Calculated properties

| compound | space group | case | expt. | functional | remark | result |
|---|---|---|---|---|---|---|
| Nb<sub>2</sub>Mn<sub>3</sub>Al | P6<sub>3</sub>/mmc | - | - | r²SCAN+rVV10 | - | D<sub>calc</sub> 7.16 g/cm^3; E<sub>hull</sub> (compound itself excluded from the hull) -13 meV per atom; cohesive energy 4.81 eV/atom; D(E<sub>F</sub>) 0.58 per eV per atom |
| RhAs<sub>4</sub> | I222 | - | - | r²SCAN+rVV10 | - | D<sub>calc</sub> 6.54 g/cm^3; E<sub>hull</sub> (compound itself excluded from the hull) 44 meV per atom; cohesive energy 3.97 eV/atom; D(E<sub>F</sub>) 0.01 per eV per atom |
| NiSi<sub>3</sub> | P6<sub>3</sub>/mcm | - | - | r²SCAN | - | ΔE<sub>f</sub> 0.3 eV/atom |
| CaCr<sub>6</sub>Sn | P2<sub>1</sub>/m | - | - | r²SCAN | - | maximum local magnetic moment 3.10 μB; μ<sub>0M</sub> 0.00 T; absolute value of the spin polarization at E<sub>F</sub> 0.00 % |
| As<sub>2</sub>O<sub>3</sub> | Cc | - | As2O3 (P21/c): volume = 15.41 Å³/atom (diffraction) | HSE06+D3 | - | V/N 16 Å3/atom |
| NdCrAsO | P4/nmm | - | - | HSE06 | 4f levels left out | theoretical bandgap energy 0.0 eV |
| Os3IrB4 | P-6m2 | no spin | - | r²SCAN | - | V/N 10 Å3/atom |
| Ag<sub>2</sub>PdAl | P2<sub>1</sub> | - | - | r²SCAN | - | ΔE<sub>f</sub> -0.4 eV/atom |
| Ni<sub>3</sub>SnO<sub>5</sub> | Pc | - | - | r²SCAN+U+rVV10 | - | D<sub>calc</sub> 6.76 g/cm^3 |
| Sc<sub>3</sub>AsSe<sub>6</sub> | C222<sub>1</sub> | - | - | r²SCAN+rVV10 | - | theoretical smallest valence-to-conduction band separation at the same k-point 1.32 eV |
| FePdSbO<sub>5</sub> | P2/m | - | - | r²SCAN+U+rVV10 | - | D<sub>calc</sub> 6.65 g/cm^3; E<sub>hull</sub> (compound itself excluded from the hull) 40 meV per atom |
| Co<sub>3</sub>NiPt<sub>5</sub> | Cmcm | - | - | r²SCAN | - | shear modulus G 101 GPa; Young modulus 265 GPa |
| FePd<sub>2</sub>Ge<sub>3</sub> | Pnma | - | - | PBEsol | - | ΔE<sub>f</sub> -0.4 eV/atom |
| CsLiGe<sub>2</sub> | Fd-3m | - | - | HSE06 | - | theoretical bandgap energy 1.0 eV |
| MgSiO<sub>3</sub> | C2/m | - | MgSiO3 (enstatite, Pbca): band gap = 8.8 eV (300 K, normal-incidence specular reflectance) | DD-r²SCANH | - | theoretical bandgap energy 8.7 eV |
| CuFeScIrO<sub>5</sub> | P3m1 | - | - | r²SCAN | - | theoretical bandgap energy 0.2 eV |
| L12 Fe<sub>3</sub>Ge | - | double counting: fixed, kelvin: 600 | - | r²SCAN+DMFT at 600 K with a fixed double counting, paramagnetic | - | gap in the paramagnetic DMFT spectral function 0.0 eV; maximum persistent local magnetic moment along one axis in the paramagnetic state (DMFT) 1.67 μB; largest DMFT instantaneous local moment m<sub>inst</sub> along the spin quantisation axis 2.27 μB |
| YZr<sub>2</sub>Te<sub>3</sub> | Imm2 | - | - | r²SCAN+rVV10 | the magnetic order is undecided | magnetic moment per atom 0.0 μB/atom |
| AgCuRhTiO<sub>4</sub> | Pm | - | - | r²SCAN+U | the magnetic order is undecided | maximum local magnetic moment 0.19 μB; μ<sub>0M</sub> 0.01 T; absolute value of the spin polarization at E<sub>F</sub> 12 %; energy of the lowest non-ferromagnetic order relative to the ferromagnetic state -2 meV per magnetic atom |
| Ba<sub>3</sub>RuP<sub>3</sub> | C2/m | - | - | r²SCAN | the magnetic order is undecided | magnetic moment per atom 0.0 μB/atom |
| Zn<sub>2</sub>TiWN<sub>4</sub> | R3m | - | - | r²SCAN | - | theoretical bandgap energy 0.1 eV |
| FeIrGa | Pnma | - | - | r²SCAN+rVV10 | - | maximum local magnetic moment 3.10 μB; μ<sub>0M</sub> 0.96 T; absolute value of the spin polarization at E<sub>F</sub> 29 %; energy of the lowest non-ferromagnetic order relative to the ferromagnetic state 52 meV per magnetic atom |
| BaGeO<sub>2</sub>(SO<sub>4</sub>) | P-1 | - | - | r²SCAN | - | V/N 15 Å3/atom |
| NiSbP | Cc | - | - | HSE06 | - | theoretical bandgap energy 1.0 eV |
| Co<sub>4</sub>PdS<sub>5</sub> | I-4 | - | - | r²SCAN | - | ΔE<sub>f</sub> -0.4 eV/atom |
| AlGeSe | P2/m | - | - | r²SCAN+rVV10 | - | V/N 25 Å3/atom |
| Ga2Ge3Bi5 | R-3m | - | - | r²SCAN+rVV10 | - | magnetic moment per atom 0.0 μB/atom |
| NaCl-type PdC | - | - | - | r²SCAN | - | V/N 11 Å3/atom |
| Ni<sub>2</sub>Sc<sub>2</sub>O<sub>5</sub> | Cmcm | - | - | r²SCAN+U | - | ΔE<sub>f</sub> -2.7 eV/atom |
| Mn<sub>2</sub>Au<sub>3</sub>Si | Fd-3m | - | - | r²SCAN | - | magnetic moment per atom 0.0 μB/atom |
| Bi<sub>2</sub>Ga<sub>4</sub>O<sub>8</sub>(O<sub>2</sub>) | P2<sub>1</sub>/c | - | - | HSE06+D3 | - | theoretical smallest valence-to-conduction band separation at the same k-point 4.22 eV; D<sub>calc</sub> 7.18 g/cm^3 |
| BiW<sub>2</sub>O<sub>7</sub> | P-1 | - | - | r²SCAN+U | - | D<sub>calc</sub> 8.60 g/cm^3; E<sub>hull</sub> (compound itself excluded from the hull) 32 meV per atom |